DFT results

Q: What does r2SCAN give for Ga2AlN3 [Cc] (-3% (001) biaxial strain, out-of-plane dimension fixed)?
A: The calculated bandgap energy is 3.27 eV.
When Ga2AlN3 (alloy, P63mc) is measured, the band gap is 4.09 eV (film, photoluminescence peak).

Task: estimate the PBEsol result for InGaSeTe [P42/mcm].
Answer: volume per atom 26.3 Å³ per atom

Task: estimate the PBE+D3(BJ) result for NiNb2S5 [Cmcm] (-2.25% biaxial strain in the (010) plane).
Answer: volume per atom 18.2 Å³ per atom

Task: estimate the rSCAN result for SiGeO4 [P63mc].
Answer: calculated direct band gap 4.738 eV